First-principles data

Within rev-vdW-DF2, MnSiF6 (space group P4/mmm) (on the lattice of MgSiF6) is found to have a magnetic moment per atom of 0.57 Bohr magnetons per atom. PdAu (space group R-3m) (+1.2% biaxial strain in the (10-10) plane) was studied in revPBE, where its N(E) within ~0.2 eV of EF equals 0.627 states/eV per atom and its Fermi-surface average of vF equals 5.209 10⁵ m/s. When Co (Fm-3m) is measured, the C11 is 225 GPa (298 K), the C12 is 160 GPa (298 K) and the C44 is 92 GPa (298 K). Within DFT-PBE, fcc Co is found to have a C11 of 297.2 GPa, a C12 of 173.2 GPa and a C44 of 146.7 GPa. Within PBE+D3(BJ), beta-TiBr3 (space group P63/mcm) (+1.2% biaxial strain in the (0001) plane) (remark: doubtful) is found to have a N(E) within ~0.2 eV of EF of 0.638 states/eV per atom and a spin polarization near the Fermi level of 64.90 %.